Computed values

In3AlSb4 in Pmm2, No. 25; revTPSS; calculated E_g^dir: 0.376 eV
AlB5P6 in Cm, No. 8, under uniaxial strain of -0.8% in the [100] direction; GFN1-xTB (tight binding); directional harmonic mean hole mass ⟨1/m_h*⟩⁻¹: 0.235 m_e; ΔE vs. the undeformed cell: 0.638 meV/atom; uniaxial stress (+ tensile, − compressive): -1.901 GPa
MgSnO2 in P4mm, No. 99; r2SCAN+rVV10; directional harmonic mean hole mass ⟨1/m_h*⟩⁻¹: 1.596 m_e
Na4TiP2O9 in Cmme, No. 67, under uniaxial strain of -1% in the [001] direction; PET-OMAD-S (machine-learned potential); ΔE vs. the undeformed cell: 0.354 meV/atom; uniaxial stress (+ tensile, − compressive): -0.837 GPa
Ti3SiO8 in R-3; SevenNet-0 (machine-learned potential); atomic volume: 9.1 Å³ per atom
ScAg2In in Fm-3m; DFT-PBE; B_0: 84 GPa
NaLiO in I4/mmm, No. 139; DFT-PBE; relative energy E_rel (reference: F-43m structure): -50.16 meV/atom
Y3GaP4 in Pm-3m; DFT-PBEsol; ΔH_f: -1.13 eV atom⁻¹
montroydite (mercury oxide) in Pnma, No. 62; DFT-PBE (remark: doubtful); average electron effective mass: 1.30 m_e
NaSb in P2_1/c, No. 14, under uniaxial strain of -1.5% in the [100] direction; DFT-PBE; cell parameter a: 6.695 Å; cell parameter along the b axis: 6.432 Å; cell length c: 12.52 Å; crystal density: 3.974 g/cm³; mean NN distance: 3.071 Å; smallest first-neighbour distance of antimony: 2.894 Å; vs experimental value: NaSb (P21/c): a = 6.8, b = 6.34, c = 12.48 Å (experimental cell quoted from Crystal Structures 1, on the paper's own axes); unstrained NaSb (monoclinic, P21/c): density = 4.03 g/cm³ (calculated from crystal structure)
GaScN2 in R3m, No. 160; DFT-PBEsol; atomic volume: 12.8 Å³ per atom
β-cristobalite silicon(IV) oxide in I-42d, No. 122, +1% equibiaxial strain in (001), other strain components zero; DFT-PBE; min. optical phonon freq. at Γ (imag. as negative): 109.8 1/cm; mean high-frequency relative permittivity: 2.178; isotropically averaged refractive index n(λ → ∞): 1.476; n_e − n_o: 0.000; vs experimental value: unstrained SiO2 (amorphous): electronic permittivity = 2.13 (293 K, square of refractive index); unstrained SiO2 (quartz (amethyst), P3121): size of the birefringence = 0.009 (single crystal); unstrained SiO2 (α-cristobalite): refractive index = 1.484 (single value)
24R-carborundum in R3m, No. 160, biaxially strained by -0.5% in the (0001) plane; DFT-PBEsol; atomic volume: 10.3 Å³ per atom; vs experimental value: unstrained SiC (24-layer polytype, R3m): volume = 10.37 Å³/atom (diffraction)
MgZnGa4O8 in F-43m, No. 216; MACE-MPA-0 (machine-learned potential); aggregate compressional wave velocity V_P: 6.896 km/s; speed of sound (shear waves, polycrystal): 3.637 km/s; Debye temperature (elastic): 548.1 K
ScFe2 in Fd-3m; DFT-PBEsol; magnetization M: 0.84 Bohr magnetons per atom; vs experimental value: ScFe2 (P63/mmc): net moment = 0.773 μB/atom (at 4 K, from magnetisation isotherms, on a powder)
KLiTa2O6 in C2, No. 5, biaxially strained by +1% in the (010) plane; DFT-PBEsol; calculated E_g^dir: 4.332 eV